Crystal & Space group & System & measured & Functional & Remark & Result \\
\hline
MgAl2HfO6 & Pmma & Pmma order with 67% unlike pairs & - & GGA-PBE & - & calculated band gap 3.65 eV \\
rhombohedral CoOPtSe & R3m, no. 160 & -3.6% (10$\bar{1}$0) biaxial strain & - & GGA-PBE & - & volume 13.9 Å³ per atom \\
monoclinic MgO$_6$Sn$_5$ & Cm, no. 8 & under 10 GPa & - & PBEsol+D3(BJ) & - & calculated band gap 0.00 eV \\
MnFe2NiGe2 & P3m1 & - & - & r2SCAN+rVV10 & - & density of states within about 0.2 eV of the Fermi level 0.521 states/eV per atom; spin polarisation near the Fermi level -23.59 %; largest spin moment on one atom 3.259 μB \\
MoReSn2S8 & P3m1 & -1.2% uniaxial strain along [11-20] & - & PBE+D3(BJ) & - & lattice constant a 3.397 Å; lattice constant c 23.60 Å; density 5.515 g/cm³; mean distance to the nearest neighbour 2.490 Å; shortest distance from Re to its first shell of neighbours 2.411 Å; longest distance from Re to its first shell of neighbours 2.419 Å \\
trigonal InN$_6$Sc$_2$Y$_3$ & P3m1, no. 156 & - & - & GGA-PBE & - & hole mass (harmonic mean over directions) 0.439 m_e \\
trigonal SeTe$_3$VW & P3m1, no. 156 & in the unit cell of WMoSeTe$_3$ & - & GGA-PBE & doubtful & density of states within about 0.2 eV of the Fermi level 0.267 states/eV per atom; spin polarisation near the Fermi level -37.26 % \\
rhombohedral ReSTe & R3m, no. 160 & - & - & PET-OMAD-S (machine-learned potential) & doubtful: it includes the strain energy of another functional's geometry & formation energy -0.02 eV per atom \\
orthorhombic CuSbSe$_2$ (copper antimony diselenide) & Immm, no. 71 & - & CuSbSe2 (Pnma): formation enthalpy -98.4 kJ/mol (at 298 K, by electromotive force measurements) & PBE+D3(BJ) & - & formation energy 0.11 eV per atom \\
HgAu2SiS4 & - & sheet & - & HSE06@PBE & - & ionization potential 6.04 eV \\
beta′-AgMg & - & (111) biaxial strain, ε$_∥$ = +1.5%, ε$_⊥$ = 0 & - & GGA-PBEsol & - & mean distance to the nearest neighbour 2.843 Å; shortest distance from Mg to its first shell of neighbours 2.843 Å; longest distance from Mg to its first shell of neighbours 2.881 Å \\
ordered AlSe$_{0.5}$S$_{0.5}$ & - & ultrathin sheet & - & PBE0@PBE & - & electron affinity 2.87 eV \\